Calculated properties

crystal	space group	case	theory	remark	result	measured
ordered Y3Sc0.5Ga0.5N4	P2/m	-	r2SCAN0	-	calculated smallest direct gap 2.310 eV	-
Ta2MoO8	Cmm2	-	DFT (r2SCAN)	-	hole mass (harmonic mean over directions) 2.375 m_e	-
S4Sc3	Cmmm	-	DFT (LDA)	-	volume 18.5 Å³/atom	-
Ag3InPd3Sb	Imm2	-1.2% biaxial strain in the (010) plane	DFT (r2SCAN)	-	density of states within about 0.2 eV of the Fermi level 0.356 states/eV per atom; energy relative to the unstrained cell 3.032 meV/atom; mean in-plane stress, positive in tension -2.295 GPa	-
cubic Hf3N4	-	-	DFT (r2SCAN)	-	electron effective mass 0.39 m_e	-
Ca2AgSbS4	Cmmm	-	MACE-MPA-0 (machine-learned potential)	-	energy relative to the P2/m order -82.05 meV/atom	-
CrMo2N4Ti	P-3m1	-	DFT-PBEsol	-	bulk modulus 352 GPa	-
ordered Ta0.5Nb0.5W3	Amm2	-	DFT-PBEsol	doubtful: it relaxed to a cell whose proportions differ from the given one's by over 8%	volume 16.1 Å³/atom	-
Hg2Se6SnZn3	C2	-	DFT-PBEsol	-	density of states within about 0.4 eV of the Fermi level 0.165 states/eV per atom	-
V3Se4	P-1	+0.75% uniaxial strain along [001]	DFT-PBEsol	-	volume 17.1 Å³/atom	unstrained V3Se4 (C2/m): volume 18.24 Å³/atom (diffraction)
Al7Ni3Pt2Rh2	P4/mmm	-	hybrid DFT (HSE06)	-	density of states within about 0.4 eV of the Fermi level 0.267 states/eV per atom	-
CoGeHf	Pnma	+3% biaxial strain in the (010) plane	DFT (r2SCAN)	-	lattice constant a 6.639 Å; lattice constant b 3.781 Å; lattice constant c 7.340 Å; density 11.18 g/cm³; mean distance to the nearest neighbour 2.490 Å; shortest distance from Co to its first shell of neighbours 2.381 Å	-
MnNbNi2	I4/mmm	spins parallel	DFT (LDA)	-	calculated band gap 0.00 eV	-
AlCuPt2	P2/m	-2% uniaxial strain along [001]	v2-sregTM	-	density of states within about 0.2 eV of the Fermi level 0.471 states/eV per atom; mean Fermi velocity 5.065 10⁵ m/s	-
Br5Cs2HfI	I4mm	+2% biaxial strain in the (110) plane, other dimensions held	DFT (r2SCAN)	doubtful	electron effective mass 1.65 m_e	-
TiNiPt2AlGa	Pmm2	Pmm2 order with 100% unlike pairs	r2SCAN+rVV10	-	calculated band gap 0.00 eV	-
RuNb3C2N2	P3m1	-	hybrid DFT (HSE06)	-	density of states within about 0.2 eV of the Fermi level 0.308 states/eV per atom	-
C3SiTi8	R-3m	-1.2% biaxial strain in the (10-10) plane	DFT (r2SCAN)	-	density of states within about 0.4 eV of the Fermi level 0.641 states/eV per atom; energy relative to the unstrained cell 2.976 meV/atom; mean in-plane stress, positive in tension -2.398 GPa	-
Cu2NiSe4Si	Pmn21	-	MACE-MPA-0 (machine-learned potential)	without LO-TO splitting	highest zone-center phonon 344 cm-1	-
AsCoSc2	Amm2	-	MACE-MPA-0 (machine-learned potential)	-	formation energy -0.80 eV/atom	-
Ni6In2SnSb	P-6m2	-	hybrid DFT (HSE06)	-	calculated band gap 0.00 eV	-
GaNbO4	C2/m	+4.5% biaxial strain in the (001) plane, other dimensions held	GLLB-SC	-	calculated smallest direct gap 5.979 eV	-
CH8N4O4S	P-1	at 0.5 GPa	optB88-vdW	-	calculated band gap 5.28 eV	-
AgF2K	Pmma	-	SevenNet-0 (machine-learned potential)	-	lowest optical phonon at the zone centre (negative if imaginary) -134.2 cm⁻¹	-
Ag2AlBiSe4	C2/m	-	PET-OMat-S (machine-learned potential)	-	shear modulus (Hill average) 16.93 GPa; Young's modulus (Hill average) 46.23 GPa; Poisson's ratio (Hill average) 0.365; longitudinal speed of sound in a polycrystal 3.374 km/s; transverse speed of sound in a polycrystal 1.555 km/s; elastic Debye temperature 184.1 K	-
alpha-Sn	-	+3% shear strain between [001] and [110]	GFN1-xTB (tight binding)	-	energy relative to the unstrained cell 2.785 meV/atom; shear stress 0.855 GPa	-
C7H5Br2NO2	P-1	+2% uniaxial strain along [010]	r2SCAN+rVV10	-	hole mass (harmonic mean over directions) 2.555 m_e; energy relative to the unstrained cell 0.389 meV/atom; uniaxial stress, positive in tension 0.530 GPa	-
TaNbCo3Al3	P4mm	+2% biaxial strain in the (001) plane	MS-B86bl	-	density of states within about 0.2 eV of the Fermi level 0.922 states/eV per atom; energy relative to the unstrained cell 4.561 meV/atom; mean in-plane stress, positive in tension 0.765 GPa	-
Re7V2	P-3m1	-2.4% biaxial strain in the (0001) plane	hybrid DFT (HSE06)	-	volume 13.9 Å³/atom	-
Au5MgZn2	I4/mmm	on the lattice of MgAu5Ag2	hybrid DFT (HSE06)	-	density of states within about 0.2 eV of the Fermi level 0.254 states/eV per atom	-
Cs2F6Pt	P-3m1	-	rSCAN	-	calculated band gap 3.16 eV	-
Pd8Te	I4/mmm	+1.5% uniaxial strain along [110]	GFN1-xTB (tight binding)	-	volume 15.7 Å³/atom	-